Simulation summary

[DFT (r2SCAN)] manganese germanium nitride in I-42d: V/N = 11.7 Å^3/atom
[DFT (PBE)] CrCoNiGa in F-43m: V/N = 12.1 Å^3/atom
[r²SCAN+U] Cu3CrF12 in P2_1/c: V/N = 11.4 Å^3/atom
[r²SCAN+U] Fe4Mo3O13 in P1: V/N = 25.1 Å^3/atom
[vdW-DF3-opt2] GeSbAs2Te in P1: V/N = 25.8 Å^3/atom
[DFT (r2SCAN)] CuVO3 in Im-3: V/N = 9.4 Å^3/atom
[DFT (r2SCAN)] thorium dioxide in P4_2/mnm: V/N = 17.3 Å^3/atom [observed: ThO2 (Fm-3m): volume = 14.57 Å³/atom (diffraction)]
[hybrid DFT (HSE06)] BaLu2S4 in Pnma: V/N = 24.7 Å^3/atom [observed: volume = 24.44 Å³/atom (293 K, diffraction)]
[r²SCAN+rVV10] La5SbSe4 in I4/mmm: V/N = 29.5 Å^3/atom
[DFT (PBE)] Ir7Sn6 in P-62m: V/N = 19.5 Å^3/atom
[DFT (r2SCAN)] Na2LiYF6 in P2_1/c: V/N = 12.8 Å^3/atom
[DFT (r2SCAN)] CaLuAlO4 in C2/m: V/N = 11.0 Å^3/atom
[DFT (r2SCAN)] LiCaH3 in R-3c: V/N = 9.7 Å^3/atom
[r²SCAN+rVV10] PbFe2O4·H2O in Cm: V/N = 12.2 Å^3/atom
[DFT (r2SCAN)] LaIrSb in Pnma: V/N = 23.4 Å^3/atom
[DFT (PBE)] LiB2O3F in P2_1: V/N = 8.4 Å^3/atom
[DFT (PBE)] LiV2B6 in P6/mmm: V/N = 8.3 Å^3/atom
[r²SCAN+U] KPdCrF6 in R3: V/N = 14.8 Å^3/atom
[DFT (r2SCAN)] Si3KrO6 in I41/amd: V/N = 15.6 Å^3/atom
[r²SCAN+rVV10] Li2MnN2 in I-4: V/N = 10.7 Å^3/atom
[DFT (r2SCAN)] Rb2FeVO5 in P212121: V/N = 19.1 Å^3/atom
[DFT (PBEsol)] LuRuCdH6 in R3m: V/N = 8.8 Å^3/atom
[r²SCAN+rVV10] AgAuI2 in P3_221: V/N = 30.7 Å^3/atom
[DFT (r2SCAN)] Co7Mo9N16 in P-3m1: V/N = 9.6 Å^3/atom
[DFT (r2SCAN)] BaPdSb in Pnma, without spin polarization: V/N = 27.1 Å^3/atom
[DFT (r2SCAN)] mercuric fluoride in Fm-3m: V/N = 14.2 Å^3/atom [observed: volume = 14.17 Å³/atom (diffraction)]
[DFT (r2SCAN)] Ta2SiTe4 in P2_1/c: V/N = 27.4 Å^3/atom
[DFT (r2SCAN)] Na5CoO4F2 in C2/c: V/N = 13.0 Å^3/atom
[r²SCAN+U] Mn3In2O8 in C2/m: V/N = 12.0 Å^3/atom
[r²SCAN+U] K2Ni2CoF9 in P3m1: V/N = 13.2 Å^3/atom
[DFT (r2SCAN)] Cu2GaBS4 in Pmn21: V/N = 16.2 Å^3/atom
[DFT (r2SCAN)] Sr3Ca5Ni in P3m1: V/N = 43.0 Å^3/atom